Computed values

thiourea phase I (thiocarbamide)
functional: HSE06+D3
unit-cell parameter a: 8.456 Å
lattice parameter b: 5.492 Å
lattice parameter c: 7.520 Å
theoretical density: 1.448 g/cc
⟨dNN⟩: 1.139 Å
lab value: a = 8.519 Å (123 K, diffraction, on the paper's own axes)

TiRbSe2 (space group C2/c, No. 15)
functional: hybrid DFT (HSE06)
net magnetization: 0.25 μB/atom

SnGe3Se3Te (space group Amm2), -1% biaxial strain in the (100) plane
functional: hybrid DFT (HSE06)
unit-cell parameter a: 4.126 Å
lattice parameter b: 8.136 Å
lattice parameter c: 11.74 Å
theoretical density: 5.906 g/cc
⟨dNN⟩: 2.676 Å
minimum first-shell distance around Se: 2.552 Å

M'-YTaO4 (space group P2/c), +1.2% shear strain between [010] and [001]
functional: hybrid DFT (HSE06)
average electron effective mass: 1.64 m0

RuNbGe (space group P-6m2, No. 187)
functional: PBEsol+DMFT
largest local d moment surviving at long times in the paramagnet: 0.104 μB
max. d-shell μ_inst: 1.732 μB
ratio of the quasiparticle effective mass to the band mass: 1.121

Mo2WTe6 (space group C2/m, No. 12), (001) in-plane biaxial strain of +2.4%
functional: rVV10
V/N: 27.6 Å3/atom

HgNi2AgSc4 (space group R-3m, No. 166)
functional: BEEF-vdW
V/N: 18.8 Å3/atom

BNH2 (space group P43212), at 2 GPa
functional: r2SCAN+D3(BJ)
V/N: 8.0 Å3/atom
lab value: BNH2 (P43212) at ambient pressure: volume = 10.14 Å³/atom (diffraction)

Ge3SiC (space group Ima2)
functional: DFT (LDA)
remark: doubtful: it includes the strain energy of another functional's geometry
E_form: 0.55 eV per atom

Ni4Co (space group I4/m, No. 87)
functional: MACE-MPA-0 (machine-learned potential)
bulk modulus B: 219 GPa

ordered Ga0.75Al0.25Se0.625S0.375 (space group P3m1, No. 156), at 1 GPa
functional: GW (G0W0 from r2SCAN)
theoretical bandgap: 1.90 eV

Kr (space group P63/mmc), +2% uniaxial strain along [1-100], other dimensions held
functional: ωB97X
theoretical bandgap: 12.91 eV
lab value: unstrained Kr (solid, Fm-3m): band gap = 11.61 eV